Crystal  Symmetry  Case  Method  Remark  Result  experiment
trigonal MgZnSSe  P3m1  -  HSE06  -  calculated band gap 2.68 eV  -
CdPb5O6  -  isolated sheet, in-plane uniaxial ε = +1%, ⊥ shortest lattice translation  HSE06@PBE  -  calculated smallest direct gap 3.273 eV  -
monoclinic LuNbO4  P2_1  -  PBE  doubtful  hole mass (harmonic mean over directions) 2.073 m_e  -
orthorhombic Ni2Si  -  uniaxial strain ε = +3% along [100]  PBE  -  density of states within about 0.4 eV of the Fermi level 0.395 states/eV per atom  -
orthorhombic NaLiMn2O4  Pmm2  -  rSCAN  -  magnetic moment 1.00 μB/atom  -
cubic Y4OsCo6Sn6  Im-3m  -  PBE  -  magnetic moment 0.00 μB/atom  -
Sc2InN3  C2/m  C2/m order with 50% unlike pairs  PET-MAD-S 1.6 (machine-learned potential)  -  energy relative to the C2/m order with 44% unlike pairs 7.410 meV/atom  -
Li2CoMnO4  I-4m2  -  PBEsol  -  magnetic moment 0.50 μB/atom  -
monoclinic YInAl2N4  P2/m  -  PBEsol  -  lowest optical phonon at the zone centre (negative if imaginary) 119.1 cm⁻¹; mean electronic relative permittivity 7.998; long-wavelength refractive index (mean over directions) 2.828  -
hexagonal NbB2  P6/mmm  pressurized to 16 GPa  PBEsol  -  density of states within about 0.2 eV of the Fermi level 0.312 states/eV per atom; mean Fermi velocity 8.715 10⁵ m/s  -
monoclinic ordered Sn0.5Si0.5O2  P2_1  biaxial ε∥ = +3%, (001) plane  MACE-MPA-0+D3(BJ) (machine-learned potential)  -  volume 18.5 Å³/atom  -
trigonal SnSi2Ge3  P3m1  -  PBEsol  -  lattice constant a 4.054 Å; lattice constant c 9.983 Å; density 4.590 g/cm³; mean distance to the nearest neighbour 2.452 Å; shortest distance from Ge to its first shell of neighbours 2.391 Å; longest distance from Ge to its first shell of neighbours 2.556 Å  -
monoclinic ZrSiC2  Cm  pressurized to 1.5 GPa  HSE06@PBE  -  calculated smallest direct gap 0.902 eV  -
Ti6GaPb  P-6m2  -  PBE  -  lattice constant a 5.850 Å; lattice constant c 4.737 Å; density 6.673 g/cm³; mean distance to the nearest neighbour 2.888 Å; shortest distance from Ga to its first shell of neighbours 2.899 Å; longest distance from Ga to its first shell of neighbours 2.925 Å  -
trigonal Te  P3121  -0.8% biaxial strain in the (0001) plane  PBE+D3(BJ)  -  volume 31.4 Å³/atom  unstrained Te (P3221): volume 33.77 Å³/atom (diffraction)
rhombohedral GaAlO3  R-3  ordered, space group R-3, 62% unlike pairs  LDA  doubtful: it includes the strain energy of another functional's geometry  energy relative to the R3c order 14.35 meV/atom  -
hexagonal RhCu  P6_3/mmc  lattice fixed to that of CoCu  r2SCAN+rVV10  doubtful  density of states within about 0.2 eV of the Fermi level 0.942 states/eV per atom; spin polarisation near the Fermi level -31.42 %  -
tetragonal Ba2La2CuO6  I4/mmm  -  PET-OMat-S (machine-learned potential)  -  lowest optical phonon at the zone centre (negative if imaginary) -45.51 cm⁻¹  -
monoclinic Cd3Hg3S4Se2  Cm  uniaxial strain ε = -0.8% along [100]  PBEsol  -  lattice constant a 21.71 Å; lattice constant b 4.222 Å; lattice constant c 6.858 Å; density 6.475 g/cm³; mean distance to the nearest neighbour 2.550 Å; shortest distance from Se to its first shell of neighbours 2.616 Å  -
Al5PAs4  R3m  -  PET-MAD-S 1.6 (machine-learned potential)  -  volume 22.4 Å³/atom  -
Rh2O3(II)-type Ga2O3  -  biaxial ε∥ = -2.4%, (001) plane  HSE06@PBE  -  calculated band gap 4.40 eV  unstrained Ga2O3 (C2/m): band gap 4.8 eV
orthorhombic SrAl2HfO6  Imm2  -  vdW-DF2  -  calculated band gap 4.05 eV  -
GaN  -  biaxial ε∥ = +1%, (0001) plane  PET-OMAD-S (machine-learned potential)  -  energy relative to the unstrained cell 2.903 meV/atom; mean in-plane stress, positive in tension 3.985 GPa  -
Hf2SnS3Se3  -  isolated sheet, ε_biax = +1.5% in plane  r2SCAN  -  ionization potential 6.40 eV  -
tetragonal ZrS2  I-42d  -  PBEsol  -  volume 29.1 Å³/atom  -
β-Mn2V2O7  -  uniaxial strain ε = +1.5% along [100]  PBE  -  largest spin moment on one atom 4.253 μB; energy relative to the unstrained cell 0.449 meV/atom; uniaxial stress, positive in tension 0.856 GPa  unstrained Mn2V2O7 (alpha, triclinic, P-1): ordered moment 5.19 μB (single crystal, for Mn, 4 K, single-crystal neutron diffraction refinement)
2H-SiC  P63mc  -0.5% uniaxial strain along [0001]  GW (G0W0 from PBE)  -  calculated smallest direct gap 4.871 eV  unstrained SiC (cubic, F-43m): smallest direct gap 6.0 eV (300 K)
monoclinic RbKLa2Se4  C2/m  lattice fixed to that of RbKLa2Te4  PBE  -  mean distance to the nearest neighbour 3.300 Å; mean distance from the Se site to its 6 nearest neighbours 3.471 Å  -
orthorhombic TiSi3O8  C222  -  r2SCAN  doubtful: it includes the strain energy of another functional's geometry  formation energy -2.91 eV/atom  -
LaCuOS  P4/nmm  +1% biaxial strain in the (110) plane  PBE  -  hole mass (harmonic mean over directions) 0.858 m_e; energy relative to the unstrained cell 1.273 meV/atom; mean in-plane stress, positive in tension 1.309 GPa  -
trigonal Sc2AlN3  P-3m1  -  PBEsol  -  lowest optical phonon at the zone centre (negative if imaginary) 186.3 cm⁻¹; mean electronic relative permittivity 9.428  -
AlMoN2  P63/mmc  -  LAK  -  density of states within about 0.2 eV of the Fermi level 0.291 states/eV per atom  -